Calculated properties

Within PBE, NiTi3Mg2C (Fd-3m) is found to have a net magnetization of 0.00 μB/atom. TiTaRuCo5 (Pmm2) was studied in r²SCAN+rVV10, where its D(E) averaged from about 0.2 eV below to about 0.2 eV above E_F equals 0.962 states/eV per atom. Measurements on Si0.5Ge0.5 (diamond-type random alloy, Fd-3m) find a highest zone-centre phonon of 490 cm⁻¹ (film, 300 K, Raman scattering). Within AM05, SiGe (Pmma) (-1% biaxial strain in the (010) plane) (remark: without LO-TO splitting) is found to have a top zone-centre optical mode of 491 1/cm. Within vdW-DF2, Ti2Sc2S7 (C2/m) is found to have a cell volume per atom of 25.3 Å^3/atom. Al2GaAs3 (P3m1) was studied in PBEsol, where its theoretical density equals 4.232 g/cc, its mean nearest-neighbour (NN) spacing equals 2.454 angstrom, its a-axis length equals 4.010 angstrom, its c lattice constant equals 9.816 angstrom and its As-site bond length averaged over the 4 nearest neighbours equals 2.455 angstrom. Al4Cu3LiO8 (C2) was studied in PBE (remark: doubtful: it includes the strain energy of another functional's geometry), where its ΔH_f equals -2.04 eV per atom. ZnCd3S4 (P-43m) (+0.5% biaxial strain in the (001) plane) was studied in PBEsol (remark: without LO-TO splitting), where its top zone-centre optical mode equals 296 1/cm. Zn4Ca3As4 (Immm) (at 5 GPa) was studied in PBEsol, where its cell volume per atom equals 18.6 Å^3/atom. Within LDA, CSi5 (Imm2) (at 2 GPa) is found to have a cell volume per atom of 15.6 Å^3/atom. Within PBEsol, Pb2SSe (P4/mmm) (+1% uniaxial strain along [001]) (remark: without LO-TO splitting) is found to have a top zone-centre optical mode of 96 1/cm. Within PBEsol, Al2Ru4NbTi (P4/mmm) (+1% biaxial strain in the (001) plane) is found to have a theoretical electronic band gap of 0.00 eV. Within PBEsol, a sheet of Sn3PbS2Se2 (+1.5% biaxial strain in its plane) (remark: doubtful) is found to have an ionisation energy of 4.35 eV. Within PET-OMat-S (machine-learned potential), PtCo3Si8 (Pmmm) is found to have a ΔH_f of -0.45 eV per atom. Measurements on In0.5Ga0.5N (alloy, wurtzite, P63mc) find a band gap of 1.75 eV (film, 295 K, optical absorption). InGaN2 (Cm) (+3.6% shear strain between [100] and [010]) was studied in PBEsol, where its theoretical minimum direct band gap equals 0.378 eV. Al4P2AsSb (P-42m) (-1.2% uniaxial strain along [110]) was studied in B3PW91, where its theoretical minimum direct band gap equals 1.600 eV. Within MS2, Ge2Ga2Te5 (P-3m1) is found to have a D(E) averaged from about 0.2 eV below to about 0.2 eV above E_F of 0.351 states/eV per atom.